First-principles data

## SnSi5N8 [Pm, No. 6], +6.75% shear strain between [010] and [001]
LAK results
directionally averaged hole effective mass (harmonic mean): 1.225 mₑ
median photon energy hν for optical transitions: 10.50 eV

## Co2YBaO5 [P4/mmm, No. 123], spins ferromagnetic
PBEsol+SOC results
magnetization M: 0.47 μB per atom

## C3H12InN [R3m, No. 160]
rVV10 results
ρ: 1.670 g/cm3
mean nearest-neighbour distance: 1.276 Å
⟨dNN⟩ (In site, 3-fold coordination): 1.756 Å

## Al3Sr3Si2SbO14 [P321, No. 150], -0.75% biaxial strain in the (0001) plane
RS-DDH results
computed smallest valence-to-conduction band gap at the same k-point: 7.566 eV

## HfSiO4 [I41/amd], +1% biaxial strain in the (001) plane, other dimensions held
DFT-PBEsol results
computed energy band gap: 5.35 eV
observed: unstrained HfSiO4 (amorphous): band gap 6.0 eV

## CdHgTe2 [P4/mmm]
DFT-PBEsol results
ΘD (elastic): 181.8 K

## PbMgF4 [Cmcm]
vdW-DF2 results
computed energy band gap: 4.91 eV

## Zr3TaMo8 [R3m]
DFT-r2SCAN results
ρ: 9.440 g/cm3
mean nearest-neighbour distance: 2.809 Å
a-axis lattice constant: 5.335 Å
cell length c: 26.17 Å
⟨dNN⟩ (Mo site, 6-fold coordination): 2.669 Å

## MnWCaP2 [I-4m2, No. 119], +1% uniaxial strain along [100]
DFT-PBEsol results
mean atomic volume: 16.2 Å³/atom

## In2GeF6 [C2/m, No. 12]
DFT-PBEsol results
⟨dNN⟩ (Ge site, 6-fold coordination): 1.829 Å

## MnI3 [P63/mcm, No. 193], spins up-up-down-down
DFT-HSE06 results
magnetization M: 0.00 μB per atom

## Mn2Ba2O5 [P4/mmm, No. 123]
SCAN results
remark: not the ground state
magnetization M: 0.89 μB per atom

## MoW4Ta5 [P4/mmm, No. 123]
DFT-r2SCAN results
a-axis lattice constant: 3.223 Å
cell length c: 16.12 Å
ρ: 17.21 g/cm3
mean nearest-neighbour distance: 2.789 Å

## TaEuS4 [C2/c, No. 15]
SevenNet-0 (machine-learned potential) results
mean atomic volume: 23.4 Å³/atom

## Pd5Mn2Si [Pbam, No. 55], on the lattice of Mn2Ni5Si
PBEsol+DMFT results
computed energy band gap: 0.00 eV

## Cu4PbSrO6 [C2/m, No. 12], -3% uniaxial strain along [100]
DFT-r2SCAN results
energy relative to the unstrained structure: 8.474 meV atom⁻¹
tension-positive uniaxial stress: -6.777 GPa

## Os4CuV5 [P4/mmm, No. 123]
DFT-r2SCAN results
bulk modulus: 278 GPa

## VZrHf2N4 [Pmmm, No. 47]
PET-OMat-S (machine-learned potential) results
wavenumber of the lowest-lying optical phonon at the Brillouin zone centre (negative if imaginary): 76.71 1/cm

## NiCr [Pm-3m, No. 221]
PBEsol+SOC results
computed energy band gap: 0.00 eV

## RuCaSi3 [Cmmm, No. 65]
optB86b-vdW results
remark: doubtful: it includes the strain energy of another functional's geometry
ΔEf: -0.42 eV per atom

## Au [Cmcm, No. 63]
SCAN results
density of states within about 0.2 eV of the Fermi energy: 0.283 states/eV per atom
mean carrier speed at the Fermi energy: 13.26 10⁵ m/s

## Pt4Cs2SeS5 [Cm, No. 8]
r2SCANh results
computed energy band gap: 2.02 eV

## chalcopyrite InCuTe2
r2SCAN+D3(BJ)-ATM results
mean atomic volume: 29.9 Å³/atom
observed: volume 29.33 Å³/atom (diffraction)

## Nb3Ta3HfC7 [R3m, No. 160]
DFT-r2SCAN results
a-axis lattice constant: 3.179 Å
cell length c: 54.50 Å
ρ: 11.32 g/cm3
mean nearest-neighbour distance: 2.236 Å
minimum distance from Ta to its nearest neighbors: 2.221 Å
longest Ta bond length in the first coordination shell: 2.247 Å